Calculated properties

titanium monosulfide in P6$_3$/mmc | PBEsol | density of states within about 0.2 eV of the Fermi level 0.556 states/eV per atom
(10$\bar{1}$0)-oriented NiAs-type IrSn surface in P6$_3$/mmc, 10.4 Å film | PBE | density of states within about 0.2 eV of the Fermi level 0.456 states/eV per atom
(110)-oriented Sn$_2$F$_3$I surface in Cmcm, 4.1 Å film | PBEsol+D3 | ionization energy 5.69 eV
(100)-oriented beta-silver selenide surface, 9.0 Å film | HSE03 | electron affinity 4.07 eV
ordered Hf$_{0.5}$Zr$_{0.5}$S$_2$ in P$\bar{3}$m1, substitutional I on the S site (site 3 of 4), 1 in 24 | LDA (remark: doubtful) | theoretical widest gap near the Fermi level 0.485 eV
(11$\bar{2}$0)-oriented ordered Cd$_{0.5}$Zn$_{0.5}$Se surface in P3m1, 4.2 Å film | PET-OMAD-S (machine-learned potential) | surface energy 0.27 J/m2
ordered SnS$_{1.75}$Se$_{0.25}$ in P3m1, substitutional As on the S site (site 7 of 7), 1 in 21 | PET-OMAD-S+D3(BJ) (machine-learned potential) | substitution energy 1.72 eV
tetradymite-type Sb$_2$SeTe$_2$, two-dimensional structure, 3 layers | HSEsol | theoretical smallest direct gap 0.420 eV; vs observed: bulk Sb2SeTe2 (R-3m): band gap = 0.34 eV (296 K, optical transmission)
Ti$_2$CoCuSb$_2$ in R3m | PBEsol | bulk modulus 131 GPa
HgIn$_2$ in I4/mmm | PBEsol | density of states within about 0.2 eV of the Fermi level 0.425 states/eV per atom | mean Fermi velocity 12.53 10⁵ m/s
BaReO$_3$ in Pm$\bar{3}$m, substitutional Bi on the Re site, 14.3% Bi | r2SCAN | lattice constant a 4.093 Å | mean distance from the doped site to its 6 nearest neighbours 2.245 Å | change in volume per atom 4.579 %
(100)-oriented ordered PbS$_{0.4}$Se$_{0.4}$Te$_{0.2}$ surface in I4mm, 8.6 Å film | LDA | electron affinity 4.03 eV
Ag$_6$GaSn in P$\bar{6}$m2 | r2SCAN+rVV10 | density of states within about 0.4 eV of the Fermi level 0.290 states/eV per atom
(111)-oriented copper surface in Fm$\bar{3}$m, 12.3 Å film | PBE | work function 4.78 eV; vs observed: work function = 4.85 eV ((111) face)
CsRbGeF$_6$ in F$\bar{4}$3m | PBE+D3(BJ) | shear modulus (Hill average) 6.91 GPa | Young's modulus (Hill average) 18.33 GPa | highest zone-centre vibration of the computed cell 544.1 cm⁻¹ | energy of mixing from Rb2GeF6 and Cs2GeF6 in the Fm-3m structure 5.077 meV/atom | Poisson's ratio (Hill average) 0.327 | longitudinal speed of sound in a polycrystal 2.652 km/s
(100)-oriented Ga$_2$AlSbAs$_2$ surface in Imm2, 8.3 Å film | revTPSS | electron affinity 4.08 eV
ordered Zn$_{0.25}$Cd$_{0.75}$S$_{0.5}$Se$_{0.5}$ in Fmm2 | PET-OMat-S (machine-learned potential) | energy of formation -0.66 eV/atom
titanium dioxide(B) in C2/m, (100)-oriented surface, 11.8 Å film | rev-vdW-DF2 (remark: doubtful: it includes the strain energy of another functional's geometry) | surface energy 0.89 J/m2; vs observed: TiO2 (rutile, P42/mnm): mean surface energy = 2.2 J/m² (anhydrous surface)
ordered Ba$_{0.5}$Sr$_{0.5}$RuO$_3$ in Amm2, substitutional N on the O site (site 2 of 4), 1 in 18 | LDA (remark: doubtful: it includes the strain energy of another functional's geometry) | substitution energy 1.98 eV
(11$\bar{2}$0)-oriented In$_2$GaAs$_3$ surface in P3m1, 4.3 Å film | LDA | electron affinity 3.86 eV
monoclinic CaO<sub>6</sub>PbSnSr in No. 8 | PBE+D3(BJ) | mean electron mass 0.38 m_e
Nb$_2$W$_3$ in Fmmm | PBEsol | lattice constant a 3.188 Å | lattice constant b 4.499 Å | lattice constant c 22.67 Å | density 15.06 g/cm³ | mean distance to the nearest neighbour 2.735 Å | shortest distance between two atoms 2.703 Å
La$_2$PI$_2$ in P$\bar{3}$m1 | PBE+D3(BJ) | lattice constant a 4.277 Å | lattice constant c 10.80 Å | density 5.459 g/cm³ | mean distance to the nearest neighbour 3.072 Å | mean spacing of the layers 10.80 Å
3R-molybdenum diselenide in R3m, two-dimensional structure, 2 layers | PBE+D3(BJ) | mean distance to the nearest neighbour 2.527 Å | height between the outermost atoms 9.703 Å | mean spacing of the layers 6.354 Å
AgTlI2 in I4/mcm | WC | volume 31.8 Å³/atom; vs observed: volume = 33.30 Å³/atom (diffraction)
rock-salt LaSb in Fm-3m, neutral La vacancy, 32-atom cell, Sb-rich | r2SCAN | defect formation energy 3.14 eV
ordered Sn$_{1.5}$Ge$_{1.5}$C in R3m | LDA | density of states within about 0.4 eV of the Fermi level 0.446 states/eV per atom | highest zone-centre vibration of the computed cell 1088 cm⁻¹
ordered Ge$_{0.5}$Si$_{0.5}$S$_2$ in I$\bar{4}$, substitutional As on the S site, 1 in 20 | HSE06@PBE (remark: doubtful) | theoretical widest gap near the Fermi level 1.493 eV
(11$\bar{2}$0)-oriented ordered Mg$_{0.5}$Cd$_{0.25}$Zn$_{0.25}$O surface in R3m, 4.7 Å film | PBE+D3(BJ) | electron affinity 3.88 eV
gallium in Cmce | PBEsol (remark: doubtful: the k-mesh, or the interpolation on it, may be too coarse) | lattice constant a 4.502 Å | lattice constant b 7.638 Å | lattice constant c 4.515 Å; vs observed: a = 4.511, b = 7.645, c = 4.517 Å (diffraction, on the paper's own axes)
(100)-oriented zirconia surface in P4$_2$/nmc, 3.6 Å film | vdW-DF-cx | electron affinity 2.69 eV; vs observed: ZrO2 (phase not stated): electron affinity = 2.4 eV
LaMn$_2$Ir$_2$As$_{12}$ in C2/m | PBEsol | volume 18.0 Å³/atom